1. RbInTe2 (space group I4/mcm): HSE06 computed least direct gap 2.17 eV, computed band gap with spin-orbit coupling 1.58 eV
2. CuCd2GaS4 (space group I-4): HSE06 computed least direct gap 1.83 eV, computed band gap with spin-orbit coupling 1.82 eV, density 4.59 g/cm³, energy above competing phases 12 meV/atom
3. cesium indium sulfide CsInS2 (space group C2/c): HSE06 computed least direct gap 3.28 eV
4. dysprosium zirconium sulfide Dy2ZrS5 (space group Pnma): r2SCAN+rVV10 (remark: 4f levels left out) computed least direct gap 1.49 eV
5. ordered Hg0.25Zn0.75O (space group Pmn2_1): r2SCANh computed least direct gap 0.89 eV, density 7.38 g/cm³, energy above competing phases 56 meV/atom
6. CaAgPO4 (space group Cmcm): HSE06 computed least direct gap 4.77 eV, computed band gap with spin-orbit coupling 3.76 eV
7. lutetium protactinium oxide LuPaO4 (space group P4/mmm): r2SCAN computed least direct gap 2.78 eV
8. Bi2S3 (space group R-3m): HSE06+D3 computed least direct gap 1.11 eV, density 6.90 g/cm³, energy above competing phases 49 meV/atom [observed: Bi2S3 (Pnma): smallest direct gap = 1.7 eV (electrodeposited film); Bi2S3 (bismuthinite, Pnma): density = 6.78 g/cm³ (natural mineral)]
9. AgHg2GaSe4 (space group I-42m): HSE06 computed least direct gap 0.56 eV
10. lithium magnesium titanium oxide Li2MgTiO4 (space group I-4m2): HSE06 computed least direct gap 3.60 eV, density 3.52 g/cm³, energy above competing phases 30 meV/atom
11. cadmium gallium oxide Cd2Ga2O5 (space group R3m): HSE06 computed least direct gap 1.42 eV
12. AsS2 (space group C2): HSE06 computed least direct gap 2.99 eV, computed band gap with spin-orbit coupling 2.66 eV
13. barium yttrium oxide Ba3Y4O9 (space group R32): HSE06 computed least direct gap 4.79 eV [observed: Ba3Y4O9 (R3): band gap = 5.59 eV (powder, diffuse reflectance)]
14. scheelite-type SrMoO4 (space group I4_1/a): HSE06 computed least direct gap 5.25 eV, computed band gap with spin-orbit coupling 5.24 eV
15. lithium cadmium titanium oxide Li2CdTiO4 (space group I-42m): r2SCANh computed least direct gap 5.16 eV, computed band gap with spin-orbit coupling 4.36 eV, density 4.20 g/cm³, energy above competing phases 59 meV/atom
16. titanium vanadium oxide TiV2O4 (space group Fd-3m): HSE06 computed least direct gap 2.01 eV